DFT results

Within optB88-vdW, the (010) surface of Ba2Se3 (P-1) (4.9 Å film) (remark: doubtful: it includes the strain energy of another functional's geometry) is found to have a surface energy of 0.60 J/m².

Within PET-MAD-S 1.6 (machine-learned potential), the BaMoO4 (001) surface (P21/m, No. 11) (22.4 Å film) is found to have a surface energy of 0.36 J/m².

Tantalum at the nickel position (TaNi) in In3Ni2 (P-3m1, No. 164) (1 in 12) was studied in r2SCAN (remark: doubtful), where its substitution energy equals 2.24 eV.

Si substituting for Sb (site 3 of 5) in In3Ga3PSb5 (Pm) (20% Si) was studied in r2SCAN, where its calculated gap between filled and empty levels equals 0.000 eV.

Within r2SCANh, zinc at the magnesium position (ZnMg) in BaF4Mg (Cmc21, No. 36) (1 in 4) is found to have a calculated widest gap near the Fermi level of 7.949 eV and a calculated gap between filled and empty levels of 7.949 eV. Measurements on undoped BaF4Mg (Cmc21) find an optical gap of 9.5 eV (absorption onset from transmission and excitation spectra).

Within HSE06, the AlLa3Mg (001) surface (Cmcm, No. 63) (5.4 Å film) is found to have a work function of 3.07 eV.

Within SG4, tin at the indium position (SnIn) (next to 3 Co and 3 Cu) in CoCuIn3 (P3m1, No. 156) (1 in 18) is found to have a substitution energy of -0.22 eV.

Within PBEsol, the Br6Li2U (010) surface (C2/m, No. 12) (11.7 Å film) is found to have a net moment of 0.22 μB per atom.

Within HISS, Nb5W (Cmmm, No. 65) is found to have a density of states within about 0.4 eV of the Fermi level of 1.007 states/eV per atom.

Cobalt at the zinc position (CoZn) in zincblende OZn (1 in 16) was studied in HSE06 (remark: doubtful), where its calculated widest gap near the Fermi level equals 1.937 eV. When undoped OZn (zinc blende, F-43m) is measured, the band gap is 3.27 eV.

Au2BaCa (P4/mmm, No. 123) was studied in PBEsol (remark: without LO-TO splitting), where its top optical phonon equals 181 cm⁻¹.

Within r2SCAN, the CHf2Zn (001) surface (Cmcm, No. 63) (4.5 Å film) is found to have a work function of 3.47 eV.

Within BEEF-vdW, AlCa2Ga3Mg10 (C2, No. 5) is found to have a density of states within about 0.4 eV of the Fermi level of 0.385 states/eV per atom.

Within r2SCAN, a neutral strontium vacancy defect (VSr) in Ca2Se4SrY (P2/m, No. 10) (32-atom cell) is found to have a density of states within about 0.4 eV of the Fermi level of 0.206 states/eV per atom.

Within HSE06, the (110) surface of TaMn2Ge (Fm-3m) (8.3 Å film) is found to have a density of states within about 0.2 eV of the Fermi level of 0.296 states/eV per atom, a spin polarisation near the Fermi level of -22.18 % and a largest spin moment on one atom of 4.020 μB.

Ag2MgPt5 (I4/mmm, No. 139) was studied in HSE06 (remark: doubtful: it includes the strain energy of another functional's geometry), where its energy of formation equals -0.33 eV per atom.

Within PBEsol, the GaP (100) surface (P42/mnm, No. 136) (13.3 Å film) is found to have a surface energy of 0.57 J/m². In experiments on GaP (F-43m), the surface energy is 2.6 J/m² (single crystal, (100) face, indentation bend fracture).

AsCdISr (R-3m, No. 166) was studied in HSE12, where its calculated band gap equals 1.68 eV.

Within optB88-vdW, a neutral Hf-on-Cu antisite (13-fold site) in HfTi3Cu2 (P4mm) (24-atom cell) is found to have a density of states within about 0.4 eV of the Fermi level of 0.957 states/eV per atom.

the Ga3In2P2Sb3 (010) surface (Cm, No. 8) (6.4 Å film) was studied in r2SCAN, where its ionization potential equals 5.11 eV.

Within PBEsol, AlGaSe4Zn (Imma, No. 74) is found to have a volume of 21.3 Å³ per atom.

Neutral lithium in an interstitial position (Li(i)) in B4InSb5 (Cm, No. 8) (30-atom cell) was studied in TM, where its density of states within about 0.4 eV of the Fermi level equals 0.200 states/eV per atom.

Within r2SCAN, a neutral iron vacancy defect (VFe) in As2BaFeMn (I-4m2, No. 119) (25-atom cell) (remark: doubtful) is found to have a density of states within about 0.4 eV of the Fermi level of 0.585 states/eV per atom, a spin polarisation near the Fermi level of 0.04 % and a net spin moment of the cell of 31.11 μB.

Within mBEEF, the InOSr3 (11-20) surface (P63/mmc, No. 194) (10.9 Å film) is found to have a work function of 3.21 eV.